First-principles data

Q: What does PBE0 give for ZrSSe [P3m1] (at 1.5 GPa)?
A: The theoretical minimum direct band gap is 2.638 eV.

Q: What does PET-OMat-S (machine-learned potential) give for MgPd3Pt2 [P-3m1]?
A: The stiffness matrix element C11 is 249.9 GPa, the stiffness matrix element C12 is 138.8 GPa, the stiffness matrix element C13 is 89.40 GPa, the stiffness matrix element C33 is 313.0 GPa and the stiffness matrix element C44 is 23.44 GPa.

Q: What does rVV10 give for molybdenum trioxide-II [P2_1/m]?
A: The softest optical mode frequency at q = 0 (negative if unstable) is 92.09 1/cm.

Q: What does PBEsol give for V2Os3 [I4/mmm]?
A: The theoretical bandgap is 0.0 eV.

Q: What does vdW-DF-C09 give for 1T-niobium ditelluride [P-3m1] (+2.25% uniaxial strain along [11-20]) (remark: without LO-TO splitting)?
A: The highest optical phonon frequency at Γ is 253 1/cm.
As measured, unstrained NbTe2 (monoclinic distorted 1T, C2/m) has a highest zone-centre phonon of 254.1 cm⁻¹ (Raman spectroscopy).

Task: estimate the HSE06 result for Cs4H4TeS3 [Cm].
Answer: theoretical minimum direct band gap 2.190 eV

Q: What does PBEsol give for CaNiPdSi2 [I-4m2]?
A: The volume per atom is 16 Å3/atom.

Q: What does BLYP give for Ag3AsSe4 [P-43m] (-2.4% biaxial strain in the (111) plane, other dimensions held)?
A: The E_strain is 8.325 meV per atom and the average in-plane stress (tensile positive) is -2.158 GPa.

Q: What does r2SCAN give for SiTe2 [I-42d]?
A: The volume per atom is 35 Å3/atom.

Task: estimate the SevenNet-l3i5 (machine-learned potential) result for AuRhS2 [R-3m].
Answer: stiffness matrix element C44 11.04 GPa, Poisson's ratio (Hill) 0.409, isotropic aggregate V_P 4.155 km/s, aggregate shear-wave velocity V_S 1.632 km/s and Debye temperature from elastic wave velocities 204.1 K

Q: What does r2SCAN give for Cs5CuSbAs [R3m]?
A: The ⟨ε_∞⟩ is 6.350 and the n_∞ (orientational average) is 2.520.

Q: What does optB86b-vdW give for Cd3Sn3Se2Te4 [C2/m] (on the lattice of Pb3Sn3Se2Te4)?
A: The DOS within ~0.4 eV of E_F is 0.172 states/eV per atom.

Task: estimate the HSE06 result for Sr2Ni2GaGe [P4mm] (remark: without LO-TO splitting).
Answer: highest optical phonon frequency at Γ 226 1/cm

Q: What does HSE06 give for CuNiSb [P4/nmm]?
A: The theoretical bandgap is 0.0 eV.

Task: estimate the HSE06 result for manganese nickel nitride [P-4m2].
Answer: theoretical bandgap 0.0 eV

Q: What does r2SCAN+rVV10+SOC give for ordered Cd0.25Hg0.5Zn0.25Te [P-4m2]?
A: The formation energy per atom is -0.3 eV per atom.